Simulation summary

tetragonal ordered Si0.5Ge0.5 [#119]
functional: HSE06@PBE
computed lowest direct band-gap energy E_dir: 1.141 eV

monoclinic ZrCl4 [#13], -4.5% [010] uniaxial strain, lateral dimensions fixed
functional: PBE0@PBE
computed lowest direct band-gap energy E_dir: 5.789 eV

Rb2BrI [P4/mmm], on the lattice of Cs2BrI
functional: HSE06@PBE
computed lowest direct band-gap energy E_dir: 4.031 eV

trigonal CaCd2P2 [#164], +1.6% [11-20] uniaxial strain, lateral dimensions fixed
functional: WC
computed lowest direct band-gap energy E_dir: 0.759 eV
experiment: unstrained CaCd2P2 (P-3m1): band gap 1.58 eV (powder, photoluminescence)

Ba2LaSbO6 [C2/m]
functional: HSE06@PBE
computed lowest direct band-gap energy E_dir: 5.956 eV

BiSbSeTe2 [Cm], +1.5% biaxial strain in the (001) plane
functional: DFT (r2SCAN)
computed lowest direct band-gap energy E_dir: 0.189 eV

WSeS, two-dimensional structure, uniaxial strain of +2.25% parallel to the shortest primitive vector
functional: GFN1-xTB (tight binding)
computed lowest direct band-gap energy E_dir: 1.939 eV

W3MoSe8 [Imm2], -1% biaxial strain in the (010) plane
functional: PBE+D3(BJ)
computed lowest direct band-gap energy E_dir: 1.124 eV